Simulation summary

HSEsol run on B3 AlP finished: lattice constant a = 5.454 Å [observed: a = 5.451 Å (sphalerite, 298 K)]
PBEsol run on rhombohedral B4C finished: lattice constant a = 5.617 Å, cell parameter along the c axis = 12.060 Å [observed: a = 5.6, c = 12.1 Å]
BEEF-vdW run on tetragonal ordered In0.5Al0.5P (space group I-42d) finished: lattice constant a = 5.739 Å, cell parameter along the c axis = 11.410 Å
MS2 run on A15 V3Ir (space group Pm-3n) finished: lattice constant a = 4.741 Å [observed: a = 4.788 Å (A15)]
r²SCAN0 run on cotunnite-type SnCl2 finished: lattice constant a = 8.108 Å, lattice parameter b = 4.270 Å, cell parameter along the c axis = 9.760 Å [observed: a = 7.793, b = 4.43, c = 9.207 Å (diffraction, on the paper's own axes)]
PBE run on wurtzite ZnS (space group P6_3mc) finished: lattice constant a = 3.845 Å, cell parameter along the c axis = 6.304 Å [observed: a = 3.81, c = 6.23 Å (wurtzite)]
MS2 run on cubic ScF3 finished: lattice constant a = 4.034 Å [observed: a = 4.011 Å (ReO3 type, 298 K)]
LAK run on orthorhombic Ba4Ru3O10 (space group Cmce) finished: lattice constant a = 5.890 Å, lattice parameter b = 13.347 Å, cell parameter along the c axis = 13.340 Å [observed: a = 5.774 Å (single crystal, 300 K, single-crystal X-ray diffraction, on the paper's own axes)]